First-principles data

Experimentally, SrHfO3 (Pnma) has a static permittivity of 31 (ceramic, at 1 MHz). At the DFT (PBEsol) level, monoclinic SrHfO3 (strontium hafnium oxide) (space group C2/m, monoclinic) shows a static dielectric constant ε_0 of 12.8.

When unstrained BeO (P63mc) is measured, the static permittivity is 7.35 (293 K, dielectric measurement at 2 MHz). At the DFT (PBEsol) level, BeO (space group F-43m) (+3% biaxial strain in the (001) plane) shows a static dielectric constant ε_0 of 7.4.

According to DFT (PBEsol), tetragonal ordered BaSe0.75Te0.25 (space group I4/mmm, tetragonal) (+1% strain along [110], no Poisson relaxation) has a static dielectric constant ε_0 of 14.9.

At the DFT (PBEsol) level, rhombohedral Na2LiAg3C6 (space group R32, rhombohedral) (+2.25% strain along [11-20], no Poisson relaxation) shows a static dielectric constant ε_0 of 5.4.